Simulation summary

## MoHfAs$_4$(010) [Cm], 8.4 Å film
PBEsol results
vacuum work function: 4.50 eV

## Al$_3$AsN$_2$ [Cmc2$_1$]
MACE-MPA-0 (machine-learned potential) results
V/N: 13.7 Å³/atom

## InScY$_2$N$_4$ [R$\bar{3}$m]
PBEsol results
remark: doubtful: it includes the strain energy of another functional's geometry
formation energy: -1.60 eV per atom

## ZrTiPTe$_2$ [C2/m], 2D slab, 2 layers
PBE+D3(BJ) results
vacuum work function: 4.94 eV

## Hf2Ti2NbN5 [Imm2]
SevenNet-0 (machine-learned potential) results
frequency of the lowest Γ-point optical mode (negative values denote imaginary frequencies): -59.07 cm^-1

## CaAs$_2$O$_6$ [P$\bar{3}$1m]
r2SCAN results
D$_{calc}$: 4.568 g cm⁻³
mean nearest-neighbor separation: 1.898 Å
unit-cell edge length a: 4.848 Å
unit-cell edge length c: 5.108 Å
average nearest-neighbor distance around As (CN = 6): 1.837 Å
lab value: a = 4.83, c = 5.08 Å (PbSb2O6 type)

## Ti2Mo2C3Si [P63/mmc]
PBE results
unit-cell edge length a: 3.075 Å
unit-cell edge length c: 22.82 Å

## HfSeS [P3m1], 2D slab, 1 layer
HSE06@PBE results
E$_{vac}$ − E$_{CBM}$: 4.62 eV

## Ti$_3$Hf$_2$CN$_4$ [R$\bar{3}$m], Zr on the Hf site, 16.7% Zr
PBEsol results
average DOS within approximately ±0.4 eV of the Fermi level: 0.362 states/eV per atom

## TiO [Pm$\bar{3}$m], N on the O site, 1 in 12
SevenNet-l3i5 (machine-learned potential) results
substitutional energy: 2.82 eV

## AlGaInSb$_3$(11$\bar{2}$0) [P3m1], 6.6 Å film
PET-OMat-S (machine-learned potential) results
surface energy: 0.43 J m⁻²

## NiPtSi$_2$(010) [Pmn2$_1$], 10.8 Å film
PET-OMat-S (machine-learned potential) results
surface energy: 1.59 J m⁻²

## AgMg2GaSe4 [Pmn21]
HSE06@PBE results
theoretical band gap E$_g$: 2.51 eV

## Cd2ZnS2Se [I-4m2], (100) surface, 6.1 Å film
PBEsol results
mean nearest-neighbor separation: 2.417 Å
geometric slab thickness excluding atomic radii: 4.656 Å
min. internuclear distance: 2.291 Å

## Zn$_5$Se$_4$Te(100) [I$\bar{4}$m2], 6.1 Å film
PBEsol results
theoretical smallest direct gap: 1.603 eV

## In$_2$RuLi [Fm$\bar{3}$m]
PBEsol results
unit-cell edge length a: 6.426 Å
D$_{calc}$: 8.450 g cm⁻³
mean nearest-neighbor separation: 2.783 Å
min. internuclear distance: 2.783 Å
lab value: a = 6.439 Å (diffraction)